DFT results

intermetallic Al$_6$VCrMn$_8$ (I4/mmm, #139) was studied in DFT (PBEsol) (remark: doubtful), where its theoretical band gap equals 0.00 eV.

tantalum vanadium germanide (TaV$_2$Ge$_2$) (P4/mbm, #127) (-1% axial strain in the [100] direction) was studied in DFT (PBEsol), where its theoretical band gap equals 0.00 eV.

Within HSE06 hybrid DFT, intermetallic Au$_2$AgCu$_2$Sn$_2$ (C2/m, #12) (in the Au$_2$AgCu$_2$Ga$_2$ lattice) is found to have a theoretical band gap of 0.00 eV.

gold silver silicide (Au$_8$AgSi$_2$) (C2/m, #12) was studied in r2SCAN meta-GGA, where its theoretical band gap equals 0.00 eV.

Ag8In3Sn (R3m) (on the lattice of Cu8In3Sn) was studied in HSE06 hybrid DFT, where its theoretical band gap equals 0.00 eV.

Within HSE06 hybrid DFT, zirconium molybdenum oxide (ZrMo$_2$O$_8$) (P$\bar{3}$m1, #164) is found to have a theoretical band gap of 4.51 eV.

tantalum chromium tungsten nitride (Ta$_4$CrW$_3$N$_4$) (I4mm, #107) (ε$_{biax}$ = +1.5% in the (001) plane) was studied in r2SCAN meta-GGA, where its theoretical band gap equals 0.00 eV.

CaTeO3 (P21/c) was studied in SCAN+rVV10, where its theoretical band gap equals 3.71 eV.

Within WC, CsHgN3O6 (R3) (-1.5% biaxial strain in the (0001) plane) is found to have a theoretical band gap of 1.43 eV.

Ba3V2O8 (R-3m) was studied in HSE06 hybrid DFT, where its theoretical band gap equals 5.34 eV. In experiments on Ba3V2O8 (R-3m), the band gap is 3.57 eV (powder, UV-vis diffuse reflectance).

Within HSE12s, intermetallic YCu$_2$Sn$_2$ (P4/nmm, #129) is found to have a theoretical band gap of 0.00 eV.

Hf2Ir2CoNiAl2 (P-4m2) was studied in DFT (PBEsol), where its theoretical band gap equals 0.00 eV.

zirconium platinum selenide (ZrPt$_2$Se$_6$) (C2/m, #12) (under biaxial strain of +2.4% in the (001) plane, other dimensions fixed) was studied in rev-vdW-DF2, where its theoretical band gap equals 0.29 eV.

ordered CdS$_{0.5}$Se$_{0.5}$ (Pmmn, #59) was studied in HSE06 hybrid DFT, where its theoretical band gap equals 0.64 eV.

beryllium zinc selenide (BeZnSe$_2$) (Cm, #8) was studied in r2SCAN0, where its theoretical band gap equals 4.48 eV.

MnFe (P-6m2) (P-6m2 order with 64% unlike pairs) was studied in EV93, where its theoretical band gap equals 0.00 eV.

Within r2SCAN meta-GGA, scandium tantalum carbide (ScTaC$_2$) (Pmmn, #59) (-3% axial strain in the [100] direction) is found to have a theoretical band gap of 0.00 eV.

indium iron gallium fluoride (InFeGaF$_6$) (C2, #5) (AFM ↑↑↓↓) was studied in HISS, where its theoretical band gap equals 4.88 eV.

Within DFT (PBEsol), PtPd4Zn5 (P4/mmm) is found to have a theoretical band gap of 0.00 eV.

ZnV2O6 (Amm2) was studied in DFT-LDA, where its theoretical band gap equals 1.53 eV. Measurements on ZnV2O6 (C2/m) find a band gap of 2.09 eV (powder, diffuse reflectance).

Within DFT-LDA, C6H5IN2 (P-1) is found to have a theoretical band gap of 1.35 eV.

Within HSE06 hybrid DFT, sodium chloride (NaCl$_3$) (R$\bar{3}$m, #166) (+1% strain along [1$\bar{1}$00], no Poisson relaxation) is found to have a theoretical band gap of 3.67 eV.

Within r2SCANh, Ag2MnSiSe4 (I-4) is found to have a theoretical band gap of 2.17 eV.

Within PBEsol+D3(BJ), silver zinc gallium sulfide (AgZn$_2$GaS$_4$) (Ama2, #40) is found to have a theoretical band gap of 0.27 eV.